Computed values

We ran DD-r2SCANH with spin-orbit coupling on MgCdZn2Te4 in I-4 and found that its excess of the smallest direct bandgap over the fundamental bandgap at the DD-r2SCANH level is 0.00 eV. We ran r2SCAN on SmNi4Sn2 in I4/mcm (remark: 4f levels left out) and found that its computed energy band gap is 0.00 eV. We ran HSE06 on a neutral O vacancy in ZnBeO2 in I-42d (O-rich) and found that its defect formation enthalpy ΔH_f is 5.10 eV. We ran r2SCAN on VSi2 in Fddd and found that its average energy of a set of vacancies is 1.70 eV. When La2PbTe in R-3m is calculated with r2SCAN+rVV10, the G-modulus is 28 GPa and the E is 70 GPa. When a Zr substitutional on Ta (Zr_Ta) in K4BaTa6Si4O26 in Amm2 is calculated with the study of a defect (r2SCAN, against HSE06's band edges, with one trapped carrier's self-interaction removed), the energy of formation of the defect with the Fermi energy at the gap centre, in the growth limit that favours it is 0.38 eV. When Zn2WO4 in C2/c is calculated with r2SCAN+U+rVV10, the ρ is 6.82 g/cm3 and the energy relative to competing phases is 141 meV atom⁻¹. We ran r2SCAN on a LaNi2In(001) slab in Pmma (remark: on (001), O next to La, H to In and La) and found that its r2SCAN H2O* dissociation barrier is 0.53 eV and its r2SCAN saddle-point energy for H2O dissociation is -0.116 eV. We ran PBEsol on a CeMgSn(210) slab in Pnma and found that its workfunction is 3.74 eV. When a CaNb2O6(011) slab in P2_1/c is calculated with r2SCAN, the surface energy per unit area is 0.96 J m⁻². When tetradymite-type Bi2Te2Se in R-3m is calculated with HSE06, the computed minimum vertical gap between the valence and conduction bands is 0.56 eV and the computed band-gap energy (incl. SOC) is 0.30 eV. In experiments on it, the band gap is 0.3 eV (kawazulite, rhombohedral tetradymite-type, single crystal, 295 K, infrared reflectance with Kramers-Kronig analysis). When a CuZnGaSe3(100) slab in Cm is calculated with r2SCAN (remark: may be polar), the surface energy per unit area is 0.53 J m⁻². When GdThTe6 in Amm2 is calculated with r2SCAN+rVV10, the total magnetic moment per atom is 0.00 μ_B/atom. When Mg4Zr in C2/m is calculated with r2SCAN, the G-modulus is 28 GPa and the E is 72 GPa. We ran r2SCAN on a Ga3SiCN3(11-20) slab in P3m1 and found that its ionization potential is 5.40 eV. When ScBe2 in P6/mmm (spin-unpolarized) is calculated with r2SCAN+rVV10, the E_f is -0.06 eV/atom.